First-principles data

Cl4 Fe1 K1 [C2, No. 5] | r2SCAN+U+rVV10 | volume: 27.5 Å^3/atom; vs measured: Cl4 Fe1 K1 (P21): volume = 29.37 Å³/atom (293 K, diffraction)
Ir2 K3 O9 Y1 [P6_3/mmc, No. 194] | r2SCAN | enthalpy of formation: -1.69 eV/atom
Cl6 Co1 Cs5 F2 [P4/mmm, No. 123] | r2SCAN | enthalpy of formation: -2.07 eV/atom
Ga4 Mg7 Si2 Y5 [Pmm2, No. 25] | r2SCAN | magnetization M: 0.00 μB/atom
Ag1 Cr1 O4 Rb1 [P1, No. 1] | r2SCAN | enthalpy of formation: -1.64 eV/atom
Cr1 Mn2 O6 [P4_2/mnm, No. 136] | r2SCAN+rVV10 | enthalpy of formation: -2.12 eV/atom
H1 S1 Sc1 [P6_3/mmc, No. 194] | PBE | theoretical smallest valence-to-conduction band separation at the same k-point: 1.06 eV
Eu1 Ge1 Rh1 [I4_1md, No. 109] | r2SCAN | mass per unit volume: 8.27 g/cc | atomisation energy per atom: 4.60 eV/atom | total DOS at the Fermi energy: 1.14 per eV per atom
CuB6S3 [R-3] | PBE | mass per unit volume: 3.06 g/cc | ΔE vs. competing phases: 75 meV per atom | atomisation energy per atom: 5.16 eV/atom
Lu2NiMnO6 [P21/c] | PBE | enthalpy of formation: -2.43 eV/atom
C1 Ca1 N2 Si2 [P2_1, No. 4] | r2SCAN | volume: 11.5 Å^3/atom
Cs2 La1 Li1 Sb2 [P-4m2, No. 115] | r2SCAN | magnetization M: 0.00 μB/atom